DFT results

formula; space group; case; experiment; functional; remark; result
YNi2Ge2; I4/mmm; -; a = 4.043, c = 9.763 Å (CeAl2Ga2 type); GGA-PBE; -; "a-axis lattice constant 4.073 angstrom; unit cell dimension c 9.817 angstrom; theoretical density 7.170 g cm⁻³; average nearest-neighbor distance 2.516 angstrom"
RuMnO4; Cmmm; -; -; GGA-PBE; doubtful; "a-axis lattice constant 6.342 angstrom; unit cell dimension b 6.412 angstrom; unit cell dimension c 2.982 angstrom; theoretical density 6.026 g cm⁻³; average nearest-neighbor distance 1.921 angstrom"
wurtzite zinc monosulfide; -; biaxial ε∥ = -1%, (0001) plane; "unstrained ZnS (wurtzite 2H, P63mc): density = 4.09 g/cm³ (X-ray density); unstrained ZnS (wurtzite, P63mc): a = 3.814, c = 6.258 Å (metastable phase, stable above 1020 C)"; r²SCAN; -; "a-axis lattice constant 3.765 angstrom; unit cell dimension c 6.279 angstrom; theoretical density 4.197 g cm⁻³; average nearest-neighbor distance 2.320 angstrom; shortest Zn–X distance (X in the first shell) 2.320 angstrom; maximum first-shell bond length around zinc 2.330 angstrom"
WZ aluminium arsenide; -; -; AlAs (F-43m): density = 3.79 g/cm³ (298 K); LDA; -; "a-axis lattice constant 3.982 angstrom; unit cell dimension c 6.547 angstrom; theoretical density 3.764 g cm⁻³; average nearest-neighbor distance 2.442 angstrom; shortest Al–X distance (X in the first shell) 2.442 angstrom; maximum first-shell bond length around aluminum 2.451 angstrom"
RbCoInF6; Imma; -; -; PBE+U; -; "a-axis lattice constant 7.497 angstrom; unit cell dimension b 7.856 angstrom; unit cell dimension c 10.97 angstrom"
AlGa2N3; Cmc21; +1.2% uniaxial strain along [010]; -; GGA-PBEsol; -; "a-axis lattice constant 9.436 angstrom; unit cell dimension b 5.531 angstrom; unit cell dimension c 5.116 angstrom; theoretical density 5.186 g cm⁻³; average nearest-neighbor distance 1.912 angstrom; shortest N–X distance (X in the first shell) 1.891 angstrom"
δ2-molybdenum mononitride; -; -; MoN (hexagonal): density = 9.2 g/cm³ (298 K); PBE+D3(BJ); -; "a-axis lattice constant 2.837 angstrom; unit cell dimension c 5.658 angstrom; theoretical density 9.259 g cm⁻³; average nearest-neighbor distance 2.164 angstrom; shortest Mo–X distance (X any atom) 2.164 angstrom"
GeBiSb3Te7; P3m1; -; -; rev-vdW-DF2; -; "a-axis lattice constant 4.325 angstrom; unit cell dimension c 23.76 angstrom; theoretical density 6.646 g cm⁻³; average nearest-neighbor distance 3.043 angstrom"
Pb4HfZrSn2O12; Amm2; -1% biaxial strain in the (100) plane; -; GGA-PBEsol; -; "a-axis lattice constant 8.215 angstrom; unit cell dimension b 8.122 angstrom; unit cell dimension c 8.273 angstrom; theoretical density 9.193 g cm⁻³; average nearest-neighbor distance 2.124 angstrom; shortest O–X distance (X in the first shell) 1.972 angstrom"
ordered GeS0.25Se0.75; Pm; biaxial ε∥ = +2.4%, (001) plane; -; rev-vdW-DF2; -; "a-axis lattice constant 8.935 angstrom; unit cell dimension b 3.932 angstrom; unit cell dimension c 10.80 angstrom; theoretical density 4.899 g cm⁻³; average nearest-neighbor distance 2.545 angstrom; shortest Se–X distance (X in the first shell) 2.572 angstrom"
CrB-type HfAl; -; -; a = 3.253, b = 10.831, c = 4.282 Å (quoted from Edshammar, on the paper's own axes), density = 8.97 g/cm³ (Bf type, powder, directly measured density); r²SCAN; -; "a-axis lattice constant 3.239 angstrom; unit cell dimension b 10.80 angstrom; unit cell dimension c 4.276 angstrom; theoretical density 9.122 g cm⁻³; average nearest-neighbor distance 2.741 angstrom"
NaLiCu2Se2; Immm; biaxial ε∥ = -2%, (001) plane; -; GGA-PBEsol; -; "a-axis lattice constant 5.371 angstrom; unit cell dimension b 9.913 angstrom; unit cell dimension c 11.02 angstrom; theoretical density 3.566 g cm⁻³; average nearest-neighbor distance 2.388 angstrom; shortest Cu–X distance (X in the first shell) 2.245 angstrom"